| compound | space group | case | method | result | measured |
|---|---|---|---|---|---|
| Cs₂K₂Zn₄Sb₃P | Cm | +0.8% uniaxial strain along [001] | r²SCAN | calculated direct band gap 0.353 eV | - |
| C₂₂H₁₂S₄ | P1̄ | at 1 GPa | RS-DDH | calculated direct band gap 2.888 eV | - |
| Pb₂SnS₂Te | P3m1 | - | HSE | calculated direct band gap 0.648 eV | - |
| magnesium hafnium zirconium nitride Mg₂HfZrN₄ | P2/m | +2% biaxial strain in the (001) plane, other dimensions held | r2SCANh | calculated direct band gap 2.155 eV | - |
| scandium potassium tin sulfide ScKSnS₄ | Imma | - | HSE | calculated direct band gap 1.191 eV | - |
| Rb₂ZrI₃Br₃ | R3̄m | - | GGA-PBEsol | calculated direct band gap 1.821 eV | - |
| CTe₂ | R3̄c | at 1 GPa | LC-ωPBE | calculated direct band gap 5.822 eV | - |
| C5H4N2O3S2 | P-1 | -2.4% biaxial strain in the (001) plane | HSE06+D3(BJ) | calculated direct band gap 3.218 eV | - |
| high quartz (SiO₂) | - | -2.4% uniaxial strain along [0001] | r²SCAN | calculated direct band gap 6.597 eV | unstrained SiO2 (P42/mnm): optical gap = 8.75 eV (single crystal, 290 K, optical absorption threshold) |
| ordered GaTe₀.₅S₀.₅ | R3m | -3% uniaxial strain along [1-100] | HSE06+D3 | calculated direct band gap 1.238 eV; elastic strain energy 6.379 meV/atom; uniaxial normal stress (compression negative) -2.525 GPa | - |
| BaMgSeSO8 | R3 | at 2.5 GPa | PBEsol+D3 | calculated direct band gap 4.476 eV | - |
| CoPO | P2₁3 | - | MGGAC | calculated direct band gap 2.383 eV | - |